* Ba3Sn5 (space group #63), under biaxial strain of +3% in the (001) plane: r2SCAN meta-GGA lattice parameter a 11.44 Å, lattice parameter b 9.401 Å, c 11.06 Å, crystallographic density Dx 5.614 g/cm3, mean nearest-neighbour distance 3.231 Å, minimum distance from Ba to its nearest neighbors 3.476 Å; vs measured: Ba3Sn5 (Cmcm): a = 10.995, b = 8.987, c = 11.176 Å (on the paper's own axes)
* Cu2ZnI4 (space group Fmm2): TPSS computed electronic band gap 1.87 eV; vs measured: Cu2ZnI4 (I-42m): band gap 3.1 eV (film, optical absorption)